PBE+D3(BJ) predicts that Sb in No. 221 has a unit-cell parameter a of 3.061 Å, a density ρ of 7.053 g/cm^3, a mean nearest-neighbour (NN) spacing of 3.061 Å and a shortest Sb–X distance (X any atom) of 3.061 Å. Experiment gives it a = 3.16 Å (diffraction). Experiment gives Sb (R-3m) a density of 6.691 g/cm³ (at STP).
DFT-PBEsol gives Ge5 Si7 in No. 8 a unit-cell parameter a of 20.19 Å, a lattice constant b of 3.892 Å, a lattice constant c of 6.424 Å, a density ρ of 3.683 g/cm^3, a mean nearest-neighbour (NN) spacing of 2.372 Å and an angle between the a and c axes of the conventional cell of 90.01 deg.
DFT-PBEsol gives ZnSnO3 in R32 a unit-cell parameter a of 5.278 Å, a lattice constant c of 14.22 Å, a density ρ of 6.740 g/cm^3, a mean nearest-neighbour (NN) spacing of 2.033 Å, a min. Sn–1NN distance of 2.041 Å and a longest Sn bond length in the first coordination shell of 2.143 Å.
DFT-PBEsol predicts that Ge2 Sn1 Te3 in No. 139 (6 GPa) has a unit-cell parameter a of 4.141 Å, a lattice constant c of 17.50 Å, a density ρ of 7.159 g/cm^3, a mean nearest-neighbour (NN) spacing of 2.862 Å, a min. Te–1NN distance of 2.830 Å and a longest Te bond length in the first coordination shell of 2.995 Å.
DFT-PBEsol gives alpha-TeO₂ a unit-cell parameter a of 4.821 Å, a lattice constant c of 7.446 Å, a density ρ of 6.126 g/cm^3 and a mean nearest-neighbour (NN) spacing of 1.918 Å. As measured, it has a = 4.8 Å (tetragonal) and a density of 6 g/cm³ (paratellurite, 293 K).
DFT-PBE predicts that Co1 Ru1 Si4 in No. 123 has a unit-cell parameter a of 3.760 Å, a lattice constant c of 5.911 Å, a density ρ of 5.413 g/cm^3, a mean nearest-neighbour (NN) spacing of 2.337 Å, a min. Si–1NN distance of 2.308 Å and a longest Si bond length in the first coordination shell of 2.679 Å.
DFT-PBEsol gives O2-type LiCoO₂ a unit-cell parameter a of 2.801 Å, a lattice constant c of 9.381 Å, a density ρ of 5.098 g/cm^3, a mean nearest-neighbour (NN) spacing of 1.942 Å, a min. Co–1NN distance of 1.906 Å and a longest Co bond length in the first coordination shell of 1.908 Å. In experiments on LiCoO2 (P63mc), a = 2.806, c = 9.52 Å (O2). In experiments on LiCoO2 (R-3m), the density is 5.1 g/cm³.
DFT-r2SCAN gives Sc3Y2Al3N8 in Cm (-0.8% biaxial strain in the (010) plane) a unit-cell parameter a of 9.856 Å, a lattice constant b of 4.557 Å, a lattice constant c of 9.279 Å, a density ρ of 4.624 g/cm^3, a mean nearest-neighbour (NN) spacing of 2.057 Å and a min. N–1NN distance of 1.915 Å.
DFT-PBE predicts that Fe in No. 139 has a unit-cell parameter a of 2.419 Å, a lattice constant c of 3.676 Å, a density ρ of 8.624 g/cm^3 and a mean nearest-neighbour (NN) spacing of 2.419 Å. In the lab, Fe (Im-3m) shows a density of 7.86 g/cm³ (pure).
DFT-PBE gives Na1 O1 in No. 71 (-1.2% isotropic strain within the (010) plane) a unit-cell parameter a of 3.579 Å, a lattice constant b of 4.940 Å, a lattice constant c of 6.070 Å, a density ρ of 2.413 g/cm^3, a mean nearest-neighbour (NN) spacing of 1.951 Å and a min. O–1NN distance of 1.541 Å. Experiment gives unstrained Na1 O1 (P-62m) a density of 2.61 g/cm³.
DFT-PBEsol gives Al1 As2 Ga2 P1 in No. 119 a unit-cell parameter a of 3.954 Å, a lattice constant c of 16.78 Å, a density ρ of 4.395 g/cm^3, a mean nearest-neighbour (NN) spacing of 2.412 Å, a min. P–1NN distance of 2.380 Å and a longest P bond length in the first coordination shell of 2.380 Å.
DFT-r2SCAN predicts that Cd2 Mg1 Se3 in No. 4 (+1% uniaxial strain parallel to [010]) has a unit-cell parameter a of 4.283 Å, a lattice constant b of 6.978 Å, a lattice constant c of 11.47 Å, a density ρ of 4.795 g/cm^3, a mean nearest-neighbour (NN) spacing of 2.605 Å and a min. Cd–1NN distance of 2.654 Å.